Computed values

## monoclinic Bi₂GeTe₄ [C2/m]
r²SCAN results
remark: doubtful: it includes the strain energy of another functional's geometry
formation energy from the elements: -0.13 eV atom⁻¹
observed: Bi2GeTe4 (R-3m): formation enthalpy -149.8 kJ/mol, or -0.2218 eV/atom (powder, 298 K, EMF of concentration cells)

## AsTaO4 [Cmc21]
PBEsol results
formation energy from the elements: -2.12 eV atom⁻¹

## trigonal TaTi₂Co₉ [P3̄m1]
PBEsol results
formation energy from the elements: -0.29 eV atom⁻¹

## rhombohedral MgTl₂Te₄ [R3̄m]
LDA results
remark: doubtful: it includes the strain energy of another functional's geometry
formation energy from the elements: -0.23 eV atom⁻¹